DD-RSH-CAM run on CuSiO3 [Pmma], Sc substituting for Cu, 8.33% Sc (remark: not the ground state) finished: computed width of the largest electronic gap close to EF = 5.574 eV, computed E_gap (HOMO-LUMO) = 0.795 eV, total spin moment ms of the cell = 10 μ_B, largest atomic spin magnetic moment = 0.887 μ_B [lab value: undoped CuSiO3 (dehydrated dioptase, R-3): band gap = 3.52 eV (powder, 300 K, UV-VIS reflectance)]
HISS run on cubic yttrium oxide [No. 206] finished: computed width of the largest electronic gap close to EF = 6.466 eV, computed E_gap (HOMO-LUMO) = 6.466 eV [lab value: band gap = 5.8 eV]
SOGGA11-X run on rock salt lead selenide [No. 225], Ca replacing Pb, substituted fraction x = 1/16 finished: computed width of the largest electronic gap close to EF = 2.249 eV, computed E_gap (HOMO-LUMO) = 2.249 eV [lab value: undoped PbSe (cubic, Fm-3m): band gap = 0.27 eV (300 K)]
vdW-DF-cx run on K₅F₄Cl [No. 166] finished: computed width of the largest electronic gap close to EF = 4.818 eV, computed E_gap (HOMO-LUMO) = 4.818 eV